When W3S2Se2Te2 (P3m1, No. 156) (-2% (0001) biaxial strain) is calculated with r²SCAN+D3(BJ), the volume per atom is 21.0 Å3/atom. We ran PET-OMat-S (machine-learned potential) on Hg7S5SeTe (R3m, No. 160) and found that its elastic tensor component C44 is 12.73 GPa, its Poisson's ratio from the Hill-averaged bulk and shear moduli is 0.351, its longitudinal wave velocity of the polycrystalline aggregate is 2.947 km/s, its polycrystalline shear wave velocity is 1.411 km/s and its ΘD (elastic) is 154.0 K. When Mg3Nb6O11 (P-3m1, No. 164) (-1.5% (0001) biaxial strain) is calculated with HSE, the volume per atom is 11.5 Å3/atom. Experimentally, unstrained Mg3Nb6O11 (P-3m1) has a volume of 11.80 Å³/atom (diffraction). We ran SCAN on Ga2TeSe4 (C2/m) and found that its harmonic average of the effective mass of holes over crystal directions is 0.527 m₀. When Ti2Cu3Ag3 (Pmm2, No. 25) is calculated with GGA-PBEsol, the electronic DOS in a window of about ±0.2 eV centered on the Fermi energy is 0.695 states/eV per atom. We ran HSE06+D3 on C7H4F2Se (P21/m) (at 1 GPa) (remark: without LO-TO splitting) and found that its highest optical phonon frequency at Γ is 3227 cm⁻¹. When PtPd2Au (P4/mmm, No. 123) (+3% (001) biaxial strain) is calculated with r²SCAN (remark: doubtful), the strain energy per atom is 9.142 meV atom⁻¹. We ran rMS-RPBEl on La2Pd4Al3Si (P-4m2, No. 115) (+1.6% (100) biaxial strain) (remark: doubtful) and found that its electronic DOS in a window of about ±0.2 eV centered on the Fermi energy is 0.623 states/eV per atom. We ran AK13 on C3H7PO2 (P-1, No. 2) (at 2 GPa) and found that its harmonic average of the effective mass of holes over crystal directions is 3.572 m₀. We ran r²SCAN+rVV10 on Fe2Pt3Co7 (C2/m) and found that its formation enthalpy is -0.15 eV atom⁻¹. When TiMo3As8 (Pm, No. 6) is calculated with PET-MAD-S 1.6 (machine-learned potential), the min. optical phonon freq. at Γ (imag. as negative) is 67.13 cm⁻¹. When CsAgCdS2 (P2/c, No. 13) is calculated with DFT-LDA (remark: doubtful: it includes the strain energy of another functional's geometry), the formation enthalpy is -0.74 eV atom⁻¹.